Formula  Space group  System  lab value  Method  Result
GaAs co-doped with 10^15.5 cm⁻³ Be and 10^18.2 cm⁻³ N and grown at 600 °C with an anion share of 0.5  -  -  -  HSE (33% exact exchange) defect and phase energies with PBEsol corrections in mass action  supersaturation 1.47 eV
Cu2O co-doped with 10^18 cm⁻³ Li and 10^20 cm⁻³ Ag and grown at 688 °C with an anion share of 1  -  -  -  VASP (PBEsol with hybrid band edges)  acceptor level 0.145 eV; supersaturation -0.111 eV
zircon (ZrSiO4)  -  -  band gap = 6.5 eV (body-centred tetragonal, approximate)  r²SCAN  calculated band gap 5.24 eV
zinc-blende HgSe  F-43m  compare: structure  volume = 28.15 Å³/atom (diffraction), formation enthalpy = -43.3 kJ/mol  RPBE  volume in RPBE 32.06 Å³ per atom; formation energy in RPBE -0.062 eV per atom